Computed values

- W2RuFe3 (Ama2), -0.5% biaxial strain in the (010) plane: MACE-MPA-0 (machine-learned potential) atomic volume 13 A^3/atom
- tin sulfide SnS₂, 2D slab, uniaxial strain εxx = -1.6%, x ∥ shortest lattice vector: GGA-PBE electron affinity (EA) 5.3 eV
- ordered W₀.₅Mo₀.₅N (P3m1, no. 156): PET-OMAD-S (machine-learned potential) (remark: without LO-TO splitting) top zone-centre optical mode 739 cm⁻¹
- ordered CsCl₀.₅Br₀.₅ (P4mm, no. 99): PET-MAD-S 1.6 (machine-learned potential) E_form -2.2 eV atom⁻¹
- ZrSnGe₂Si₂N₈ (Pm, no. 6), (010) biaxial strain, ε = -1.5%: r²SCAN theoretical bandgap energy 2.3 eV
- Cu: r²SCAN mean density of states in a window of roughly ±0.2 eV centred on EF 0.283 states/eV per atom, average electron speed at the Fermi level 11.52 10⁵ m/s
- Sn₃VS₄Se₄ (P3̄m1, no. 164), -3% [11̄00] uniaxial strain: PBE+D3(BJ) net spin moment 0.1 μ_B/atom
- Ga4SbAs3 (P-43m), on the lattice of In4SbAs3: PET-OMAD-S (machine-learned potential) (remark: without LO-TO splitting) top zone-centre optical mode 190 cm⁻¹
- IrCu7 (P4/mmm), +0.75% uniaxial strain along [110]: GGA-PBEsol a-axis lattice constant 3.646 Å, c-axis length 7.142 Å, density 11.14 g/cm³, mean nearest-neighbour (NN) spacing 2.532 Å, minimum first-shell coordination distance d_min of Ir 2.570 Å, distance from iridium to the furthest atom in its first coordination sphere 2.586 Å
- CoFe intermetallic (Imma, no. 74): GGA-PBEsol net spin moment 1.9 μ_B/atom [lab value: CoFe (CsCl type (B2), Pm-3m): saturation moment per atom = 2.35 μB (atomically ordered)]
- SnSi₅Ge₆ (C2, no. 5), (010)-plane biaxial strain: +2%, cell clamped out of plane: GGA-PBEsol (remark: without LO-TO splitting) top zone-centre optical mode 383 cm⁻¹
- lithium niobium oxide LiNb₂O₅ (Cmcm, no. 63): AM05 atomic volume 13 A^3/atom
- AgCs₂SbI₆ (P4/mmm, no. 123), under 6 GPa pressure: WC atomic volume 35 A^3/atom
- PtSn₂S₅Se (P3m1, no. 156): GLLB-SC electron band mass 0.40 m_0
- ordered Na₀.₅Li₀.₅TaO₃ (Fm3̄m, no. 225), under 2.5 GPa pressure: PET-OMat-S (machine-learned potential) Hill shear modulus 108.3 GPa, polycrystalline Young's modulus (Hill) 276.5 GPa, elastic tensor component C11 465.6 GPa, elastic tensor component C12 76.62 GPa, elastic tensor component C44 71.62 GPa, Hill-averaged Poisson ratio 0.277
- SiO2 (P6222): PBE0@PBE theoretical bandgap energy 8.1 eV [lab value: SiO2 (phase not stated): band gap = 9.0 eV (indirect)]
- zircon-type LuVO4 (I41/amd): r²SCAN theoretical minimum direct energy gap 3.323 eV [lab value: band gap = 3.79 eV (normal-incidence reflectance maximum)]
- Tl (P63/mmc): r²SCAN atomic volume 30 A^3/atom [lab value: volume = 28.57 Å³/atom (297 K, diffraction)]
- Fe₄CoNi₃ intermetallic (I4/mmm, no. 139), +1.5% [001] uniaxial strain: GGA-PBEsol mean density of states in a window of roughly ±0.2 eV centred on EF 0.892 states/eV per atom, spin polarization near the Fermi level -30.89 %, max. atomic spin moment ms 2.455 μB, energy relative to the unstrained structure 1.130 meV per atom, longitudinal stress in uniaxial tension (+) or compression (−) 2.292 GPa
- platinum silicide PtSi (P6₃/mmc, no. 194), under 12 GPa pressure: GGA-PBEsol mean density of states in a window of roughly ±0.2 eV centred on EF 0.326 states/eV per atom, average electron speed at the Fermi level 9.327 10⁵ m/s, enthalpy with the Pnma phase taken as zero 162.5 meV per atom
- Ba2HfO4 (I4/mmm), -3% uniaxial strain along [001]: GLLB-SC theoretical minimum direct energy gap 6.258 eV
- ordered Zr₀.₅Ti₀.₅Cu (Amm2, no. 38): PET-OMAD-S (machine-learned potential) E_form -0.1 eV atom⁻¹
- tantalum molybdenum sulfide TaMoS₄, 2D slab, both in-plane lattice constants changed by +1.5%: GGA-PBEsol work function 6.0 eV
- rubidium strontium lead bromide Rb₂SrPbBr₆ (P2₁/c, no. 14): PET-OMat-S (machine-learned potential) lowest zone-center optical phonon frequency (negative if imaginary) 15.95 cm⁻¹
- TaGeSi (Pmc2₁, no. 26): GGA-PBEsol mean density of states in a window of roughly ±0.4 eV centred on EF 0.419 states/eV per atom
- Hg₇S₆Se (Imm2, no. 44): r²SCAN density 7.459 g/cm³, mean nearest-neighbour (NN) spacing 2.571 Å, a-axis lattice constant 4.223 Å, cell parameter along the b axis 29.57 Å, c-axis length 5.972 Å, Hg-site bond length averaged over the 4 nearest neighbours 2.587 Å
- AlB₃N₄ (Amm2, no. 38), under 0.5 GPa pressure: GFN1-xTB (tight binding) (remark: doubtful: it relaxed to a cell whose proportions differ from the given one's by over 8%) theoretical bandgap energy 0.6 eV
- Si5CGe4 (Imm2), +1.5% biaxial strain in the (001) plane: GGA-PBEsol a-axis lattice constant 3.788 Å, cell parameter along the b axis 19.11 Å, c-axis length 5.202 Å, density 3.906 g/cm³, mean nearest-neighbour (NN) spacing 2.211 Å, minimum first-shell coordination distance d_min of Si 1.915 Å
- magnesium cobalt oxide MgCoO₂ (Pmn2₁, no. 31), (010)-plane biaxial strain: +2%, cell clamped out of plane: GGA-PBEsol mean nearest-neighbour (NN) spacing 1.978 Å, minimum first-shell coordination distance d_min of O 1.971 Å, distance from oxygen to the furthest atom in its first coordination sphere 2.002 Å
- cesium lithium aluminum hydride Cs₂LiAlH₆ (Fm3̄m, no. 225): GGA-PBEsol density 3.561 g/cm³, mean nearest-neighbour (NN) spacing 2.087 Å, a-axis lattice constant 8.293 Å, Li-site bond length averaged over the 6 nearest neighbours 2.340 Å
- TaNbO5 (Pm), +2% uniaxial strain along [001]: GGA-PBE hole effective mass (harmonic mean over directions) 1.935 m_0
- Mg3Zn2Se5 (Immm): GGA-PBEsol bulk modulus B 71 GPa